Formula, Space group, Method, Result, expt.
Y4Co3, P-3, DFT (r2SCAN), magnetization M 0.00 Bohr magnetons per atom, "Y4Co3 (phase not stated): saturation moment per atom = 0.013 μB (4.2 K, crystalline compound)"
Ca4PBr5, No. 12, r2SCAN+rVV10, energy separation between the two highest valence bands 0.36 eV, -
RbCo2CrCl8, R-3, r2SCAN+U+rVV10 shifted to the HSE06 gap, static refractive index n(0) 1.87; optical permittivity ε_opt 3.50; refractive index at a wavelength of 589 nm 1.94; double refraction at long wavelengths 0.017; double refraction for 589 nm light 0.028; Abbe no. 14, -
Gd2CdSe4, No. 227, r2SCAN+rVV10, antiferromagnetic transition temperature 0.74 K; magnetic ordering temperature in the mean-field approximation 4.5 K; Curie–Weiss temperature -14 K; width of the magnon spectrum 0.62 meV, -
ζ-V2O5, No. 12, DFT (r2SCAN), ΔEf -2.44 eV/atom, V2O5 (Pmmn): formation enthalpy = -1600 kJ/mol (298 K)
Mg6ZnVO8, No. 123, r2SCAN+U, energy offset ΔE to the next same-spin valence band 0.08 eV, -
TaNiIrAl, No. 119, DFT (r2SCAN), bulk modulus B 234 GPa, -
xenotime-type ScPO4, -, DFT (r2SCAN), average volume per atom 10.5 Å³/atom, volume = 10.50 Å³/atom (diffraction)
K2Cd3F8, C2/m, DFT (r2SCAN), average volume per atom 18.2 Å³/atom, -
Cs2BaCu2F7, No. 139, r2SCAN+U, largest on-site spin moment (sphere-integrated) 0.40 μ_B, -
MgNbNi4, F-43m, DFT (r2SCAN), elastic constant C11 279 GPa; elastic constant C12 141 GPa; elastic constant C44 107 GPa, -
Rb2CaGeBr6, No. 225, hybrid DFT (HSE06), calculated electronic band gap 4.05 eV, -
HfRuGe, No. 189, DFT (r2SCAN), ⟨ε2^inter⟩ (800–2500 nm) 21, -
C2H12FeN10O6, No. 2, r2SCAN+rVV10, O–H nearest-neighbor distance 0.99 Å; smallest nitrogen–nitrogen separation d_min 1.30 Å; C–N nearest-neighbor distance 1.34 Å; Fe–O nearest-neighbor distance 2.03 Å, -
K3Sm(PO4)2, P21/m, DFT (r2SCAN), bulk modulus B 59 GPa, -
Rb3TaF8, No. 186, DFT (r2SCAN), magnitude of e²qQ/h at the Ta site 868 MHz; maximum tantalum nuclear quadrupole resonance (NQR) frequency 186 MHz, -